## LiAg$_{2}$TaO$_{4}$ (C2/c, No. 15)
GGA-PBE results
theoretical density: 7.28 g cm⁻³
energy above the lowest-energy combination of other phases: 8 meV atom⁻¹
cohesive energy per atom: 5.13 eV/atom

## TaBeB (P-6m2, No. 187)
r²SCAN results
net magnetic moment μ: 0.0 Bohr magnetons per atom

## CaPa$_{2}$As$_{4}$ (I-42d, No. 122)
HSE results
calculated band gap E$_{g}$: 0.7 eV

## KCdSb (P4/nmm, No. 129)
GGA-PBE results
theoretical density: 4.58 g cm⁻³
energy above the lowest-energy combination of other phases: -101 meV atom⁻¹
cohesive energy per atom: 1.85 eV/atom
electronic DOS g(E$_{F}$): 0.10 per eV per atom

## LiMnO$_{2}$ (Cmc2$_{1}$, No. 36)
HSE results
HSE06 band gap: 3.41 eV

## Ag$_{2}$FeO$_{4}$ (Fddd, No. 70)
r2SCAN+U results
mean atomic volume: 13 Å3/atom

## MgMn3Fe8O16 (R3m)
r2SCAN+U results
theoretical density: 4.83 g cm⁻³
energy above the lowest-energy combination of other phases: 4 meV atom⁻¹

## CaPb2TeO6 (P21/c)
r²SCAN results
theoretical density: 7.90 g cm⁻³
energy above the lowest-energy combination of other phases: 10 meV atom⁻¹
cohesive energy per atom: 4.42 eV/atom
measured: CaPb2TeO6 (monoclinic): density 7.888 g/cm³ (X-ray density)

## RbZnIn2P3 (Ama2)
HSE results
calculated band gap E$_{g}$: 1.2 eV

## NbSi (Pnma, No. 62)
r²SCAN results
net magnetic moment μ: 0.0 Bohr magnetons per atom

## BeScGaS$_{4}$ (Pnma, No. 62)
r2SCANh results
E$_{form}$: -1.4 eV/atom

## BaCo$_{2}$Sb$_{2}$ (I4/mmm, No. 139)
r2SCAN+rVV10 results
theoretical density: 7.36 g cm⁻³
energy above the lowest-energy combination of other phases: 180 meV atom⁻¹
cohesive energy per atom: 3.93 eV/atom
electronic DOS g(E$_{F}$): 0.50 per eV per atom

## Sr$_{2}$CoO$_{2}$Br$_{2}$ (I4/mmm, No. 139)
a test of r2SCAN+U+rVV10's magnetic order (no splitting calculated) results
average altermagnetic spin splitting (HSE06): 0.000 eV

## YNi$_{2}$Ge$_{3}$ (I4/mmm, No. 139)
r²SCAN results
calculated band gap E$_{g}$: 0.0 eV

## Cu$_{2}$TcOCl$_{4}$ (P4/m, No. 83)
r2SCAN+rVV10 results
net magnetic moment μ: 0.1 Bohr magnetons per atom

## Eu$_{2}$P$_{2}$O$_{7}$ (C2/m, No. 12)
r2SCAN+rVV10 results
theoretical density: 4.99 g cm⁻³
cohesive energy per atom: 5.82 eV/atom

## Li$_{2}$NiMn$_{2}$O$_{6}$ (C2/m, No. 12)
r²SCAN results
mean atomic volume: 9 Å3/atom
measured: Li2NiMn2O6 (Cmce): volume 9.74 Å³/atom (diffraction)

## FrCaI$_{3}$ (Pnma, No. 62)
r2SCAN+rVV10 results
calculated band gap E$_{g}$: 4.3 eV

## PaPS (Cmmm), no spin
r2SCAN+rVV10 results
mean atomic volume: 19 Å3/atom

## AlVO4 (I-4)
r2SCAN+U results
net magnetic moment μ: 0.0 Bohr magnetons per atom

## LuBiF$_{6}$ (Pmc2$_{1}$, No. 26)
HSE results
calculated minimum direct energy gap: 6.90 eV

## NaGeIO$_{6}$ (P312, No. 149)
HSE results
calculated band gap E$_{g}$: 4.5 eV

## Na$_{2}$MnSnSe$_{4}$ (I-4, No. 82)
r²SCAN results
E$_{form}$: -0.9 eV/atom

## Sb2S3 (Pnn2)
r2SCAN+rVV10 results
net magnetic moment μ: 0.0 Bohr magnetons per atom